orthorhombic Fe₃Ga in Immm, +2% uniaxial strain along [010]; r2SCAN; atomic volume 12 Å³/atom [measured: unstrained Fe3Ga (Pm-3m): volume = 12.45 Å³/atom (diffraction)]
rhombohedral CaIn₂PbBr₆ in R3; DD-r2SCANH; calculated band gap 4.7 eV